Simulation summary

compound  space group  case  measured  functional  remark  result
GaB2As2Sb  P3m1  -  -  PET-MAD-S 1.6 (machine-learned potential)  without LO-TO splitting  highest-frequency Γ mode without LO–TO splitting 647 cm^-1
CdHg3Te4  I-42m  -  -  HSE  -  computed minimum direct band gap 0.274 eV
F2Mn2OSr2Te2  I4/mmm  ε = -1.5% along [110], all other strain components zero  -  r²SCAN+rVV10  -  computed band gap 1.05 eV
AlCu2Mn Heusler alloy  -  -  volume = 13.17 Å³/atom (diffraction)  LDA  -  cell volume per atom 12.0 Å3/atom
AsMg4P2Rb  P4/mmm  -  -  MVS  -  computed minimum direct band gap 2.159 eV
CrIr3  Pm-3m  uniaxial strain ε = +2% along [111]  -  GGA-PBEsol  -  N(E) within ~0.2 eV of E_F 0.725 states/eV per atom; mean Fermi velocity ⟨v_F⟩ 5.545 10⁵ m/s; near-E_F spin polarization 40.97 %; highest spin moment of any atom 1.675 μB; strain-induced change in total energy 11.12 meV per atom; uniaxial stress σ (positive in tension) 12.91 GPa
S2Te2TiV  P-6m2  -  -  PBEsol+DMFT  -  max. long-lived d moment (PM state) 0.753 μB; largest instantaneous d-shell magnetic moment 2.005 μB; quasiparticle mass enhancement 1.593
HfZrCO  P4/mmm  -  -  LDA  without LO-TO splitting  highest-frequency Γ mode without LO–TO splitting 568 cm^-1
S5SeSn3  R3  ε = -2.25% along [11-20], all other strain components zero  -  HSE06+D3(BJ)  -  computed band gap 1.87 eV
BFe  P-6m2  -  BFe (Pnma): volume = 8.23 Å³/atom (300 K, diffraction)  optB88-vdW  -  cell volume per atom 8.3 Å3/atom
InIr2Y2  Immm  -  -  r²SCAN  -  longest Ir–X distance (X = first-shell neighbor) 3.325 angstrom
FO4Rb3S  P-43m  -  -  GGA-PBEsol  doubtful  m_h* (harmonic average over directions) 3.560 mₑ
AuLa2Sc  P4mm  -  -  PET-OMat-S (machine-learned potential)  -  bulk modulus B_0 38 GPa
SiTe  Cmc2_1  -1% (010) biaxial strain  -  HSE06+D3(BJ)  -  lowest ω_opt(Γ) (< 0 if imaginary) 63.10 cm^-1
BiBr6Li2Na  R3  -  -  GGA-PBEsol  -  ε(0) 11.2
Al3In5N8  Cm  -  -  GGA-PBEsol  without LO-TO splitting  highest-frequency Γ mode without LO–TO splitting 714 cm^-1
CaO3SSr3  Pm-3m  -  -  MACE-MPA-0 (machine-learned potential)  -  G_H 48.25 GPa; Young's modulus E in the Hill approximation 116.6 GPa; single-crystal elastic constant C11 144.1 GPa; single-crystal elastic constant C12 27.98 GPa; single-crystal elastic constant C44 42.61 GPa; highest Γ-point phonon frequency of the simulation cell 329.6 cm^-1
B2 AlNi  Pm-3m  uniaxial strain ε = +1% along [110]  unstrained AlNi (Pm-3m): volume = 11.96 Å³/atom (diffraction)  HSE  -  cell volume per atom 11.8 Å3/atom
ScY4Zn6Zr  C2/m  -  -  HSE  -  computed band gap 0.00 eV
Ba2LaNbO6  C2/m  ε = +2% along [010], all other strain components zero  -  PET-MAD-S 1.6+D3(BJ) (machine-learned potential)  -  strain-induced change in total energy 3.697 meV per atom; uniaxial stress σ (positive in tension) 3.653 GPa
Ba2O6SbV  Fm-3m  -  -  GGA-PBEsol  -  cell volume per atom 13.1 Å3/atom
AlCu4  C2/m  -  -  r²SCAN  -  cell volume per atom 11.9 Å3/atom
MgHg2WN4  I-42m  -  -  PET-MAD-S 1.6 (machine-learned potential)  -  lowest ω_opt(Γ) (< 0 if imaginary) 49.52 cm^-1
AlGa3N3P  Pm  -  -  mBJ  -  m_h* (harmonic average over directions) 0.417 mₑ